Computed values

| Formula | Space group | Case | Method | Result | measured |
|---|---|---|---|---|---|
| MgMn₅O₇F | R3m, #160 | - | r2SCAN+U | ΔHf -2.3 eV per atom | - |
| TiMoN₂ | R3̄m, #166 | - | r²SCAN | volumetric mass density 7.32 g cm⁻³; E_compound − E_competing phases 159 meV per atom; cohesive energy of the solid 6.06 eV per atom; N(EF) 0.50 per eV per atom | - |
| indium(III) oxide | C2/m, #12 | - | r²SCAN | electron Fröhlich coupling constant α 1.09; large electron polaron binding energy 62.3 meV; electron large-polaron effective mass 0.231 mₑ; mean longitudinal optical phonon energy ħω_LO 56 meV; high-frequency dielectric constant ε∞ used in the polaron model 4.50; static dielectric constant used in the polaron calculation 15.6 | - |
| BiSbS₃ | C2/m, #12 | - | r²SCAN | hole effective mass in the lightest direction 1.17 mₑ; maximum eigenvalue of the hole effective-mass tensor 1.78 mₑ; hole density-of-states effective mass 4.41 mₑ; energy separation to the next band at the valence band maximum 0.10 eV; smallest energy separation to the next band among states near the valence band maximum 0.03 eV; abs(Ev↑ − Ev↓) 0.00 eV | - |
| TaSiO₄ | C2/m, #12 | - | r2SCAN with independent particles and G0W0's gap, at long wavelengths | zero-frequency birefringence at the independent-particle level 0.751; static refractive index in the independent-particle approximation 2.32 | - |
| LaRh2B2 | Fddd | spin-orbit: if heavy | anisotropic Eliashberg theory in r2SCAN | anisotropic Eliashberg Tc (r2SCAN, with any spin-orbit correction) 1.0 K | - |
| LiZr₂RhIrCuSn₂ | P3m1, #156 | - | r2SCAN+rVV10 | volumetric mass density 9.29 g cm⁻³; E_compound − E_competing phases 177 meV per atom; cohesive energy of the solid 5.33 eV per atom; N(EF) 0.48 per eV per atom | - |
| ScAlO3 | Pbcn | - | PBEsol | V/N 12 Å³ per atom | ScAlO3 (Pnma): volume 9.30 Å³/atom (293 K, diffraction) |
| CsNbWTe₄ | Pbcm, #57 | - | HSE06 | ΔHf -0.6 eV per atom | - |
| CeThO4 | R-3m | temperature: 300, mass of: Th, mass: 140.1 | Boltzmann equation in r2SCAN, with Th's mass set to 140.1 | Tr(κph)/3 at T = 300 K from the phonon Boltzmann equation at the r2SCAN level, with one atomic species assigned a different mass 10.01 W/(m K); lattice thermal conductivity along the most conductive direction at 300 K (BTE, r2SCAN, atomic mass of one element changed) 10.35 W/(m K); lattice thermal conductivity along the least conductive direction at 300 K (BTE, r2SCAN, one element's atomic mass modified) 9.84 W/(m K); ratio of κph along the most conductive direction to that along the least conductive at 300 K with one element assigned a different mass (Boltzmann transport, r²SCAN meta-GGA) 1.05; mean phonon thermal conductivity of the isotopically pure crystal at 300 K from the Boltzmann transport equation in r2SCAN, with the mass of one element altered 10.02 W/(m K); r²SCAN BTE mode-averaged phonon linewidth normalized by frequency at 300 K with mass substitution on one element 2.32 % | - |
| half-Heusler TaPtGa | - | temperature: 300 | Boltzmann equation in r2SCAN | r²SCAN-calculated mean κph at 300 K 30.4 W/(m K); lattice contribution to the thermal conductivity along the least conducting axis at 300 K, calculated by solving the BTE with the r²SCAN functional 30.41 W/(m K); κL anisotropy (max/min) at 300 K from the r²SCAN phonon BTE 1.00; mean relative phonon linewidth at 300 K (BTE, r2SCAN) 0.26 %; off-diagonal share of the lattice thermal conductivity at 300 K from r2SCAN Boltzmann transport 0.61 % | - |
| Pb2ZrTiO6 | R3m | - | r2SCANh | calculated direct band gap 3.89 eV; calculated band gap in the presence of spin-orbit coupling 3.68 eV; volumetric mass density 8.04 g cm⁻³; E_compound − E_competing phases 34 meV per atom | - |